GaS (gallium monosulfide) in R-3m, no. 166, -1% uniaxial strain along [11-20] | revPBE0 | theoretical bandgap 3.15 eV; vs lab value: GaS (3-layer polytype, R-3m): band gap = 2.55 eV (film, room-temperature photoluminescence)
intermetallic Ag2CuRu in P4mm, no. 99 | HSE | theoretical bandgap 0.00 eV
In4N2PSb in P3m1, no. 156, -2% biaxial strain in the (0001) plane | HSE | theoretical bandgap 0.00 eV
mercury phosphide (HgP2) in Pna21, no. 33, -0.75% uniaxial strain along [001] | DD-PBE0+SOC | theoretical bandgap 1.60 eV
Ca3BrCl5 in Amm2, no. 38 | HSE | theoretical bandgap 6.20 eV
HfTi5C6 in P-3m1 | GGA-PBEsol | theoretical bandgap 0.00 eV
GaAl4P4As in R3m | LDA | theoretical bandgap 1.28 eV
CrB4 in Immm, -1.6% biaxial strain in the (001) plane | LDA | theoretical bandgap 0.00 eV
intermetallic KLiMg2Bi2 in P4mm, no. 99 | HSE | theoretical bandgap 0.90 eV
MgCd3STe3 in P3m1, no. 156 | GGA-PBEsol | theoretical bandgap 0.78 eV
Rb4IrO4 in C2/m | SCAN0 | theoretical bandgap 3.57 eV
yttrium scandium indium nitride (YSc2In2N5) in R-3m, no. 166, -2.25% biaxial strain in the (0001) plane | HSE | theoretical bandgap 2.23 eV
intermetallic Na5Ga2 in R-3m, no. 166, on the lattice of Na5Sn2 | HSE | theoretical bandgap 0.00 eV
WTe2 in R3m | B1WC | theoretical bandgap 1.52 eV; vs lab value: WTe2 (1T'): band gap = 0.06 eV (monolayer, film, epitaxial, approximate, spin-orbit gap, STS and ARPES)
vanadium hafnium sulfide (VHfS4) in P-6m2, no. 187, on the lattice of WHfS4 | HSE06+D3(BJ) | theoretical bandgap 0.00 eV
intermetallic Mg3Ir2RhAl3 in P-62m, no. 189 | HSE | theoretical bandgap 0.00 eV